Calculated properties

tetragonal ordered Cd0.25Zn0.75In (space group No. 139) / r2SCAN+rVV10 / mean atomic volume: 21 Å³ per atom
triclinic Li3Se4 (space group No. 1) / r2SCAN+rVV10 / mean atomic volume: 22 Å³ per atom
hexagonal MgNa2Sn (space group No. 194) / r2SCAN meta-GGA / mean atomic volume: 28 Å³ per atom [experimental value: volume = 27.85 Å³/atom (293 K, diffraction)]
tetragonal LiLuMg18S4Se16 (space group No. 123) / r2SCAN+rVV10 / mean atomic volume: 20 Å³ per atom
monoclinic GaIn6 (space group No. 14) / r2SCAN meta-GGA / mean atomic volume: 26 Å³ per atom
monoclinic O3ScTi (space group No. 9) / HSE06 hybrid DFT / mean atomic volume: 11 Å³ per atom
NaBi2SbO6 (space group Pa-3) / r2SCAN+U / mean atomic volume: 15 Å³ per atom
trigonal Ag2F4Li3 (space group No. 164) / r2SCAN meta-GGA / mean atomic volume: 10 Å³ per atom